- HfZrSnS6 in R-3: r2SCAN+D3(BJ) mean atomic volume 23 Å3/atom
- orthorhombic Cd5Zn2Se3Te4 in Imm2: PBEsol mean atomic volume 24 Å3/atom
- HfIr3 in Pm-3m, at 2 GPa: LDA mean atomic volume 15 Å3/atom [experiment: HfIr3 (Pm-3m) at ambient pressure: volume = 15.23 Å³/atom (diffraction)]
- monoclinic Sr2CoAl2O6 in C2/m: r2SCAN mean atomic volume 13 Å3/atom
- NiPtIr6 in P4/nmm: SevenNet-0 (machine-learned potential) mean atomic volume 14 Å3/atom
- trigonal ordered CdSe0.375Te0.625 in P3m1: SevenNet-0 (machine-learned potential) mean atomic volume 34 Å3/atom
- hexagonal CaZnSi in P6_3/mmc: PBEsol mean atomic volume 20 Å3/atom
- rhombohedral Ta2Zn2C in R-3m: SevenNet-l3i5 (machine-learned potential) mean atomic volume 15 Å3/atom
- orthorhombic AuIn2 in Pnma, -1% biaxial strain parallel to (010): PET-MAD-S 1.6 (machine-learned potential) mean atomic volume 22 Å3/atom [experiment: unstrained AuIn2 (Fm-3m): volume = 22.91 Å³/atom (diffraction)]
- monoclinic LiH4PCO3 in P2_1/c, under uniaxial strain of -2.4% in the [010] direction: r2SCAN+D3(BJ) mean atomic volume 10 Å3/atom [experiment: unstrained LiH4PCO3 (P21/c): volume = 9.95 Å³/atom (85 K, diffraction)]
- tetragonal In2VAsO8 in I-4: r2SCAN mean atomic volume 11 Å3/atom
- trigonal TlAlW2O8 in P-3m1: HSE06 mean atomic volume 17 Å3/atom